First-principles data

Within LDA, a nanosheet of ZrSnS₄ is found to have a conduction band minimum below the vacuum level of 6.49 eV.

Ga₃AlN₄ [P-43m, No. 215] (+1.6% biaxial strain in the (001) plane, other dimensions held) was studied in GFN1-xTB (tight binding) (remark: without LO-TO splitting), where its maximum zone-center phonon frequency (no LO-TO splitting) equals 455 cm⁻¹.

Ge₂SSeTe₂ [C2/m, No. 12] was studied in PBE, where its density ρ equals 5.346 g/cm³, its mean nearest-neighbor separation equals 2.640 Å, its lattice parameter along the a axis equals 13.67 Å, its b-axis length equals 6.819 Å, its cell length c equals 8.713 Å and its β (conventional cell) equals 128.5 deg.

Within PBE, cubic zirconium nitride (remark: doubtful; without LO-TO splitting) is found to have a maximum zone-center phonon frequency (no LO-TO splitting) of 477 cm⁻¹.

PVO4 [Cmmm] (-2.4% biaxial strain in the (001) plane) was studied in PBEsol, where its electronic density of states near the Fermi level (within about 0.4 eV) equals 0.329 states/eV per atom, its maximum atom-resolved spin moment equals 1.104 μB, its energy relative to the unstrained structure equals 16.96 meV/atom and its mean biaxial stress (tension positive) equals -13.72 GPa. When unstrained PVO4 (Cmcm) is measured, the ordered moment is 0.8 μB (for V, 2 K, neutron powder diffraction).

In4AlP5 [R3m] (+2.4% biaxial strain in the (10-10) plane) was studied in PBEsol, where its directionally averaged hole effective mass (harmonic mean) equals 0.123 m_0.

Within PBEsol, TiTaSi2 [Immm] is found to have a formation energy of -0.48 eV per atom.

Sn2PbSeTe2 [P3m1] was studied in PET-OMat-S (machine-learned potential), where its elastic tensor component C44 equals 16.87 GPa, its Poisson's ratio (Voigt–Reuss–Hill average) equals 0.300, its longitudinal sound speed in the polycrystalline material equals 2.659 km/s, its polycrystalline shear wave velocity equals 1.421 km/s and its Debye temperature (elastic) equals 148.7 K.

Within PBEsol, Na2CuF4 [P21/c] (+0.75% biaxial strain in the (100) plane) is found to have a V/N of 12.3 Å³/atom. Experiment gives unstrained Na2CuF4 (P21/c) a volume of 12.26 Å³/atom (diffraction).

Within PBE, olivine-type lithium manganese arsenate (+1% uniaxial strain along [001]) (remark: not the ground state) is found to have a V/N of 12.0 Å³/atom.

Within PBE+U, GdMoC₂ [Pnma, No. 62] is found to have a maximum atom-resolved spin moment of 6.880 μB.

LiNbNCl [P-6m2, No. 187] (+2.4% biaxial strain in the (0001) plane) was studied in r²SCAN+D3(BJ), where its calculated bandgap equals 0.00 eV.